* rock-salt ZrN (space group Fm-3m), +3% biaxial strain in the (001) plane: DFT (PBEsol) (remark: without LO-TO splitting) highest zone-center phonon frequency 520 cm-1
* β-nickel monoaluminide: DFT (PBEsol) volume 11.7 Å³/atom; vs observed: volume 11.96 Å³/atom (diffraction)
* beta-gallium(II) sulfide: GW (G0W0@PBE) calculated band gap 2.36 eV; vs observed: band gap 2.62 eV (beta, hexagonal layered, single crystal, 10 K, optical transmission)
* PtNiGe2 (space group Pmn21, no. 31), biaxial ε_∥ = -0.5%, (001) plane: PET-OMat-S (machine-learned potential) energy relative to the unstrained cell 0.426 meV/atom, mean in-plane stress, positive in tension -0.907 GPa
* SnPtSe4, nanosheet: DFT (PBE) ionization energy 5.65 eV
* ordered Cd0.75Zn0.25Te0.5Se0.5 (space group Amm2, no. 38), -1.2% uniaxial strain parallel to [001]: PET-OMAD-S+D3(BJ) (machine-learned potential) volume 28.5 Å³/atom
* As2STe2 (space group R3m, no. 160), same cell size and shape as Sb2STe2: GLLB-SC mean electron effective mass 0.15 m_e
* TaSiC2 (space group P63mc, no. 186), -1.5% uniaxial strain parallel to [1-100]: DFT (PBEsol) volume 12.1 Å³/atom
* ScInAlN3 (space group Imm2), +1.6% uniaxial strain along [001]: DFT (PBEsol) hole mass (harmonic mean over directions) 0.516 m_e, energy relative to the unstrained cell 2.733 meV/atom, uniaxial stress, positive in tension 5.348 GPa
* hcp Ag (space group P63/mmc): DFT-LDA volume 16.1 Å³/atom; vs observed: volume 17.81 Å³/atom (diffraction)
* CaCr2As2O10 (space group Fddd): PBE+U calculated gap between filled and empty bands at the mesh's k-points, which can be wider than the band gap (0 if under 0.1 eV) 0.00 eV
* PbSiGe2 (space group R3m): PW91 calculated band gap 0.00 eV
* zirconium trisulfide (space group P21/m, no. 11), +2% biaxial strain parallel to (001), zero out-of-plane strain: rVV10 lowest optical phonon at the zone centre (negative if imaginary) 73.60 cm⁻¹
* In4GaP5 (space group I-4m2): PET-OMAD-S (machine-learned potential) bulk modulus 68 GPa
* ordered Hf0.25Zr0.25Ti0.5O2 (space group C222, no. 21), +1.6% uniaxial strain parallel to [001]: DFT (PBEsol) lattice constant a 5.448 Å, lattice constant b 10.03 Å, lattice constant c 5.580 Å, density 5.376 g/cm³, mean distance to the nearest neighbour 1.980 Å, shortest distance from Zr to its first shell of neighbours 2.032 Å
* HfTaN2 (space group C2/m, no. 12), same cell size and shape as HfMoN2: DFT (PBEsol) density of states within about 0.4 eV of the Fermi level 0.321 states/eV per atom